{"formula": "WAsO4", "sg": "Amm2", "xc": "r2SCAN", "remark": "doubtful: two programs disagree under PBEsol", "average volume per atom [Å3/atom]": 15.7}
{"formula": "PbB2ZrO6", "sg": "R-3", "xc": "LDA", "average volume per atom [Å3/atom]": 11.9}
{"formula": "BaIrH6", "sg": "R-3m", "xc": "r2SCAN", "average volume per atom [Å3/atom]": 12.1}
{"formula": "ordered Cd0.25Hg0.25Zn0.5S", "sg": "Cm", "case": "at 4 GPa", "xc": "SevenNet-0 (machine-learned potential)", "average volume per atom [Å3/atom]": 21.9}
{"formula": "Mg4TeSe3", "sg": "Pm-3m", "xc": "PBEsol", "average volume per atom [Å3/atom]": 21.7}
{"formula": "In4N2PAs", "sg": "I-4", "case": "+3% biaxial strain in the (001) plane", "xc": "PBEsol", "average volume per atom [Å3/atom]": 20.7}
{"formula": "lanthanum orthoantimonate", "sg": "I4_1/a", "xc": "r2SCAN+D3(BJ)", "average volume per atom [Å3/atom]": 14.2}
{"formula": "Mg2VO3", "sg": "Immm", "xc": "r2SCAN", "average volume per atom [Å3/atom]": 9.5}
{"formula": "ordered Sn0.5Ge1.5O3", "sg": "R3", "case": "at 0.5 GPa", "xc": "SCAN+rVV10", "average volume per atom [Å3/atom]": 13.9}
{"formula": "ZrPdNiGa", "sg": "F-43m", "xc": "HSE06", "average volume per atom [Å3/atom]": 15.3}
{"formula": "ordered ThNBr0.25Cl0.75", "sg": "I4mm", "xc": "PET-MAD-S 1.6 (machine-learned potential)", "average volume per atom [Å3/atom]": 20.1}
{"formula": "Ti2IrPtGe2", "sg": "P-4m2", "xc": "PET-OMAD-S (machine-learned potential)", "average volume per atom [Å3/atom]": 17.2}
{"formula": "zinc oxide", "sg": "P4_2/mmc", "xc": "HSE06", "average volume per atom [Å3/atom]": 12.0, "lab value": "ZnO (P63mc): volume 11.90 Å³/atom (298 K, diffraction)"}
{"formula": "ordered Cd0.4Zn0.6S", "sg": "R3m", "xc": "r2SCAN", "average volume per atom [Å3/atom]": 21.8}
{"formula": "NiAs-type ScTe", "sg": "P63/mmc", "case": "+1.5% uniaxial strain along [11-20]", "xc": "TM", "average volume per atom [Å3/atom]": 25.0}
{"formula": "ordered Mg0.25Cd0.5Zn0.25O", "sg": "R3m", "xc": "HSE06", "average volume per atom [Å3/atom]": 14.0}